Calculated properties

FeScGe (P-62m) by LDA => density of states within about 0.2 eV of the Fermi level 1.153 states/eV per atom, spin polarisation near the Fermi level -54.64 %, largest spin moment on one atom 1.573 μB [experimental value: ordered moment = 0.53 μB (hexagonal Fe2P-type, single crystal, for Fe, 4 K, single-crystal neutron diffraction)]
VTaBe2C2 (P-6m2) by PBEsol => density of states within about 0.2 eV of the Fermi level 0.467 states/eV per atom
YbSi (Cmcm) by r²SCAN (remark: doubtful: two programs disagree under PBEsol) => density of states within about 0.2 eV of the Fermi level 0.324 states/eV per atom, mean Fermi velocity 3.858 10⁵ m/s
tin (P6/mmm) by RPBE+D3 => density of states within about 0.2 eV of the Fermi level 0.515 states/eV per atom, mean Fermi velocity 13.79 10⁵ m/s
hafnium (P6/mmm) by LDA (VWN) => density of states within about 0.2 eV of the Fermi level 0.890 states/eV per atom
ordered SnSi1.5Ge0.5C2 (R3m) by rev-vdW-DF2 => density of states within about 0.2 eV of the Fermi level 0.189 states/eV per atom
WPtSe4 (P3m1) by vdW-DF-cx => density of states within about 0.2 eV of the Fermi level 0.183 states/eV per atom
Pd2PtTi3Ge3 (Amm2) by AM05 => density of states within about 0.2 eV of the Fermi level 0.525 states/eV per atom
K2PbCuCl6 (Fm-3m), at 1.5 GPa by PBE (remark: doubtful) => density of states within about 0.2 eV of the Fermi level 0.168 states/eV per atom
FeZrSr2O6 (Fm-3m) by LAK => density of states within about 0.2 eV of the Fermi level 0.423 states/eV per atom, spin polarisation near the Fermi level -99.96 %, largest spin moment on one atom 1.818 μB
ordered TiSi0.75Ge0.25 (P2/m), -1% biaxial strain in the (100) plane by WC => density of states within about 0.2 eV of the Fermi level 0.555 states/eV per atom
cubic Laves phase V2Zr, -2.4% biaxial strain in the (001) plane by LDA => density of states within about 0.2 eV of the Fermi level 1.643 states/eV per atom, energy relative to the unstrained cell 7.085 meV/atom, mean in-plane stress, positive in tension -2.943 GPa
AlCNi3 (Pm-3m), -1.5% biaxial strain in the (001) plane by PBE => density of states within about 0.2 eV of the Fermi level 0.418 states/eV per atom, energy relative to the unstrained cell 6.925 meV/atom, mean in-plane stress, positive in tension -6.819 GPa
AlCuRu2 (Pmn2_1), +3% biaxial strain in the (001) plane by PBEsol => density of states within about 0.2 eV of the Fermi level 0.937 states/eV per atom, energy relative to the unstrained cell 24.30 meV/atom, mean in-plane stress, positive in tension 10.12 GPa
GaMn (P2_13) by PBE => density of states within about 0.2 eV of the Fermi level 0.922 states/eV per atom, spin polarisation near the Fermi level -22.68 %, largest spin moment on one atom 2.349 μB
WC-type NbN (P-6m2), -3% biaxial strain in the (0001) plane by PBEsol => density of states within about 0.2 eV of the Fermi level 0.102 states/eV per atom, energy relative to the unstrained cell 50.28 meV/atom, mean in-plane stress, positive in tension -26.05 GPa
CsCl-type TlCa, +2.25% shear strain between [001] and [110] by PBE+D3(BJ) => density of states within about 0.2 eV of the Fermi level 0.484 states/eV per atom, mean Fermi velocity 9.298 10⁵ m/s, energy relative to the unstrained cell 1.550 meV/atom, shear stress 0.768 GPa
NbCrSe4, 2D sheet by PW91 => density of states within about 0.2 eV of the Fermi level 0.314 states/eV per atom, spin polarisation near the Fermi level 7.15 %, largest spin moment on one atom 2.509 μB
MoNbN2 (P-6m2), at 10 GPa by rSCAN => density of states within about 0.2 eV of the Fermi level 0.369 states/eV per atom
MoTi (R-3m), at 6 GPa by PBE => density of states within about 0.2 eV of the Fermi level 1.218 states/eV per atom, mean Fermi velocity 4.236 10⁵ m/s
PbIrTh (P-62m) by r2SCAN+rVV10 => density of states within about 0.2 eV of the Fermi level 0.226 states/eV per atom
Cu4Pt (Immm), +2.4% biaxial strain in the (001) plane by PBEsol => density of states within about 0.2 eV of the Fermi level 0.361 states/eV per atom, energy relative to the unstrained cell 11.21 meV/atom, mean in-plane stress, positive in tension 6.032 GPa
alpha-tungsten disilicide, -2.25% uniaxial strain along [100] by optB88-vdW => density of states within about 0.2 eV of the Fermi level 0.111 states/eV per atom, energy relative to the unstrained cell 8.340 meV/atom, uniaxial stress, positive in tension -8.716 GPa
copper monotelluride, 2D sheet, +4.5% biaxial strain in its plane by PBE => density of states within about 0.2 eV of the Fermi level 0.458 states/eV per atom, energy relative to the unstrained cell 21.48 meV/atom, mean in-plane stress, positive in tension 2.165 N/m
rock salt hafnium carbide (Fm-3m), +0.5% uniaxial strain along [001] by PBEsol => density of states within about 0.2 eV of the Fermi level 0.144 states/eV per atom, energy relative to the unstrained cell 0.396 meV/atom, uniaxial stress, positive in tension 2.501 GPa
InCa3 (Fm-3m), +2% biaxial strain in the (001) plane, other dimensions held by PBEsol => density of states within about 0.2 eV of the Fermi level 0.705 states/eV per atom, mean Fermi velocity 4.100 10⁵ m/s, energy relative to the unstrained cell 4.032 meV/atom, mean in-plane stress, positive in tension 1.067 GPa
AlB2-type tantalum diboride (P6/mmm) by SCAN => density of states within about 0.2 eV of the Fermi level 0.307 states/eV per atom, mean Fermi velocity 9.332 10⁵ m/s
Cu2AgCo (Pmm2), +1.6% uniaxial strain along [001] by AM05 => density of states within about 0.2 eV of the Fermi level 0.883 states/eV per atom, mean Fermi velocity 2.936 10⁵ m/s, spin polarisation near the Fermi level -62.09 %, largest spin moment on one atom 1.528 μB, energy relative to the unstrained cell 1.355 meV/atom, uniaxial stress, positive in tension 2.178 GPa
RuNiSi4 (R-3m), at 2.5 GPa by PW91 => density of states within about 0.2 eV of the Fermi level 0.345 states/eV per atom
AgMo3 (P2/m) by LAK => density of states within about 0.2 eV of the Fermi level 0.682 states/eV per atom, mean Fermi velocity 4.127 10⁵ m/s
Cu3AgNi2 (Pm) by PBEsol => density of states within about 0.2 eV of the Fermi level 0.627 states/eV per atom
Zr3Sn (Fm-3m), on the lattice of Ti3Sn by PW91 => density of states within about 0.2 eV of the Fermi level 1.067 states/eV per atom, mean Fermi velocity 3.088 10⁵ m/s